DFT (r2SCAN) gives LiMgPdSn-type VMnCoAl a shear modulus μ of 148 GPa and a tensile modulus of 366 GPa. hybrid DFT (HSE06) predicts that GaSn2Br5 (I4/mcm) has a calculated E_gap of 2.93 eV. hybrid DFT (HSE06) gives Na3BiSe3 (P213) a calculated smallest direct band-gap energy Eg,dir of 2.62 eV. hybrid DFT (HSE06) gives CaLaO(O2)F (Cm) (remark: with a line 65% as strong at 356 cm⁻¹) a frequency of the highest-intensity Raman-active mode at the HSE06 level of 952 cm⁻¹. DFT (r2SCAN) predicts that the (100) surface of Mg2PtHg (Fm-3m) has a work function Φ of 3.58 eV. r2SCAN, harmonic predicts that CaScB3O7 (P21) has a minimum optical phonon frequency at q = 0 (r2SCAN, imaginary given as negative) of 153 cm⁻¹, a r2SCAN wavenumber of the highest optical mode at Γ excluding the non-analytical term of 1164 cm⁻¹, a r2SCAN frequency of the softest cell-doubling mode (imaginary shown as negative) of 115 cm⁻¹, a largest imaginary phonon frequency (r2SCAN, given as negative, 0 if none) of 0 cm⁻¹, a highest frequency in the r²SCAN phonon dispersion of 1334 cm⁻¹ and an average phonon frequency (r2SCAN) of 574 cm⁻¹. DFT (r2SCAN) predicts that Ag2MgGeS4 (Pc) has a compression modulus of 59 GPa. hybrid DFT (HSE06) gives BiRh2AsTe2 (P21) a calculated smallest direct band-gap energy Eg,dir of 0.84 eV. DFT (r2SCAN) gives rhombohedral perovskite LaCuO3 a shear modulus μ of 69 GPa and a tensile modulus of 184 GPa. DFT-PBEsol predicts that Mg3GaO (Pm-3m) has a shear modulus μ of 30 GPa and a tensile modulus of 79 GPa. hybrid DFT (HSE06) predicts that Al7Sn2GeSiSb7 (P3m1) (temperature: 300) has a largest principal value of the lattice thermal conductivity tensor at 300 K (HSE06, phonon BTE) of 44.06 W/(m K), a mean lattice contribution to the thermal conductivity at 300 K with all elements monoisotopic (Boltzmann equation, HSE06) of 42.18 W/(m K), a 4ph share of the total scattering rate of heat-carrying phonons at 300 K (HSE06 phonon BTE) of 14.5 %, a mean free path above which phonons carry half of the heat at 300 K (Boltzmann transport, HSE06) of 585.9 nm, a 300 K lattice thermal conductivity (LTC) along a from the Peierls–Boltzmann equation using HSE06 of 44.06 W/(m K) and a κph,b (300 K, HSE06 BTE) of 44.06 W/(m K). Boltzmann equation in PBEsol predicts that MgRh2TiO6 (R3) (temperature: 300) has an average phonon thermal conductivity at 300 K from Boltzmann transport with the PBEsol functional of 14.81 W/(m K), a phonon thermal conductivity κph in the direction where it is lowest, from the Boltzmann equation with the PBEsol functional at 300 K of 13.31 W/(m K), a max/min anisotropy ratio of κ_lat at 300 K from Boltzmann transport calculations using the PBEsol functional of 1.34, a mean relative phonon linewidth at 300 K (BTE, PBEsol) of 1.24 % and a relative contribution of phonon coherences to the lattice thermal conductivity at 300 K (BTE, PBEsol) of 1.63 %. DFT (r2SCAN) predicts that NiBe2 (Fd-3m) has a formation enthalpy of -0.30 eV/atom. PBEsol, for the best-conducting or the mean polarisation predicts that MgAlTi6N8 (Fm-3m) (wavelength: 633, thickness: 10) (remark: above a zero of ε1 at 2.01 eV that is too damped to count) has a lowest plasmon energy ħω_p (highest-conductivity or averaged polarization) of 8.23 eV. DFT (r2SCAN) predicts that PbV2O7 (Pa-3) (window: 700 1400) has a phonon frequency ω of the strongest Raman-active mode with 700 < ω < 1400 cm⁻¹ of 772 cm⁻¹, an absolute Raman efficiency of the dominant line in the 700–1400 cm⁻¹ window of 415.3 10⁻⁹ per cm and steradian, a total Raman scattering efficiency in the 700–1400 cm⁻¹ range (excluding LO modes) of 496.7 10⁻⁹ per cm and steradian, an area of the dominant Raman band in the 700–1400 cm⁻¹ window normalised to the whole-spectrum area of 25 % and a maximum zone-center phonon frequency without the nonanalytic correction of 1013 cm⁻¹. G₀W₀@r2SCAN predicts that Sn2SbAs3 (Imm2) (start: r²SCAN) has a G0W0 electron lifetime at 2 eV of 11.8 fs, an electron IMFP at 2 eV (G0W0) of 10.9 nm, a G0W0 hole lifetime at 2 eV of 10.4 fs, a G0W0 hole inelastic mean free path at 2 eV of 7.7 nm and an electron IMFP at 5 eV (G0W0) of 2.2 nm. hybrid DFT (HSE06) gives Cs7Tl6In5 (R3c) a calculated smallest direct band-gap energy Eg,dir of 0.73 eV and a calculated band gap with SOC of 0.53 eV. Slack's formula on r2SCAN's elastic constants gives BaCd2Sb2 (Pnma) a Slack-model lattice thermal conductivity κL at 300 K of 0.9 W/(m K). hybrid DFT (HSE06) gives AgBiS2 (C2/c) a calculated smallest direct band-gap energy Eg,dir of 0.71 eV and a calculated band gap with SOC of 0.20 eV. In experiments on AgBiS2 (alloy, Fm-3m), the band gap is 0.79 eV (photothermal deflection spectroscopy). phonons alone in r2SCAN, at 300 K predicts that TbVB4 (Cmmm) has an electron MFP at 300 K from r²SCAN of 14.1 nm. DFT-PBEsol predicts that Ti5Si2P2 (Cmce) has a net spin moment of 0.00 Bohr magnetons per atom. r2SCAN+rVV10 predicts that La2BiTe (R-3m) has a mean atomic volume of 35.1 Å³ per atom. DFT (r2SCAN) predicts that MnSc2N2 (I4/mmm) has a mean atomic volume of 12.3 Å³ per atom. DFT-PBEsol predicts that the (110) surface of Y2MnO5 (C2/m) has an E_surf of 1.31 J/m2.